Calculations on ordered Sn0.5Si0.5O2 (No. 216) with DFT (PBEsol) yield a calculated minimum direct band gap of 2.953 eV.

Calculations on sodium germanate (Na2GeO3) (No. 36) (using the Na2SiO3 cell parameters) with HSE06@PBE yield a calculated minimum direct band gap of 5.312 eV.

Calculations on wurtzite gallium(III) phosphide (No. 186) ((11-20) in-plane biaxial strain of +3%) with DFT-LDA yield a calculated minimum direct band gap of 1.029 eV. In the lab, GaP (P63mc) shows a band gap of 2.19 eV (nanostructure, film, 10 K, photoluminescence excitation).

Calculations on BiScLi2S4 (No. 12) with GW (G0W0 from PBE) yield a calculated minimum direct band gap of 3.233 eV.

With DFT (PBE), we obtain for GeSi2O6 (C2) (+2% biaxial strain in the (001) plane) a calculated minimum direct band gap of 4.695 eV.

Calculations on RbVCrO6 (Imma) with DFT-LDA yield a calculated minimum direct band gap of 1.000 eV.

Calculations on InAlSb2 (F-43m) with HSE06@PBE yield a calculated minimum direct band gap of 1.157 eV.

With PBE0@PBE, we obtain for ordered Hg0.25Zn0.75S (No. 6) (1.5 GPa) a calculated minimum direct band gap of 3.042 eV.